Calculated properties

| Crystal | Symmetry | System | Theory | Result | expt. |
|---|---|---|---|---|---|
| CuAgCr2Ti2S8 | Imm2 | - | HSE06 | largest spin moment on one atom 3.034 μB | - |
| BaCdAsF | P4/nmm | +3% axial strain in the [001] direction | PBEsol | lattice constant a 4.346 Å; lattice constant c 9.693 Å; density 6.234 g/cm³; mean distance to the nearest neighbour 2.705 Å; shortest distance from Ba to its first shell of neighbours 2.640 Å; longest distance from Ba to its first shell of neighbours 2.640 Å | unstrained BaCdAsF (P4/nmm): a = 4.401 Å (powder) |